First-principles data

Pb₃S₂Se (space group Immm), (100)-oriented surface, 4.2 Å thick film; r2SCAN; electron affinity 3.00 eV
Ag₂CdSiS₄ (space group I4̄2m), (100)-oriented surface, 8.3 Å thick film; HSE06; theoretical smallest direct gap 1.180 eV [measured: bulk Ag2CdSiS4 (Pmn21): band gap 2.56 eV (powder, diffuse reflectance)]
Ta₂WMn (space group Fm3̄m), (110)-oriented surface, 11.1 Å thick film; HISS; net moment 0.38 μB per atom
NaAlPo₂ (space group I4/mcm), (101)-oriented surface, 8.0 Å thick film; HSE06; electron affinity 3.30 eV
Nb₅IrRh₄ (space group P4/mmm), (110)-oriented surface, 6.0 Å thick film; r2SCAN; mean distance to the nearest neighbour 2.698 Å; distance between the film's outermost nuclei 4.117 Å; shortest distance between two atoms 2.671 Å
MgLaRu₂Ge₂ (space group P4mm), neutral antisite germanium on the magnesium sublattice, 24-atom supercell, elemental reference states; PBEsol; defect formation energy 0.81 eV
LaCu₅ (space group F4̄3m), neutral hydrogen interstitial defect, 24 atoms/cell; r2SCAN; largest shift of a host atom 0.193 Å
ZrInSb₂ (space group Amm2), neutral antisite zirconium on the antimony sublattice (5-fold site), 24 atoms/cell; BLYP; density of states within about 0.4 eV of the Fermi level 0.483 states/eV per atom
9R-BaRuO₃, lead at the ruthenium position (site 2 of 2), 1-in-6 replacement; r2SCAN; substitution energy 1.96 eV
Ga2TeSe4 (space group C2/m); rVV10 (remark: doubtful: the cell and its end members may not have kept one structure); energy of mixing from Ga2Se5 and Ga2Te5 in the C2/m structure -55.02 meV/atom
Nb₂B₃ (space group Cmcm), (001)-oriented surface, 7.8 Å thick film; HSE06; theoretical band gap 0.00 eV
AuAg4Sn (space group Amm2), (110) surface, 7.7 Å film; PBEsol (remark: doubtful: the cells may differ in a second way, such as a distortion that only some of them made, so their differences needn't come from the stated change); surface energy 0.75 J/m²
Pd₂NiSn₄ (space group R3̄m), (101̄1)-oriented surface, 14.4 Å thick film; PBEsol; work function 4.38 eV
V₂Ni₃ (space group Cmcm), (100)-oriented surface, 12.6 Å thick film; r2SCAN; density of states within about 0.2 eV of the Fermi level 0.783 states/eV per atom; spin polarisation near the Fermi level 8.00 %; largest spin moment on one atom 1.107 μB
Ba₂PtNi (space group R3m); MACE-MPA-0 (machine-learned potential) (remark: without LO-TO splitting); top optical phonon 119 cm⁻¹
LaIrAs₂ (space group R3̄m), neutral iridium vacancy defect, 32-atom supercell, elemental reference states; HSE06 (remark: doubtful: it includes the strain energy of another functional's geometry); defect formation energy 3.83 eV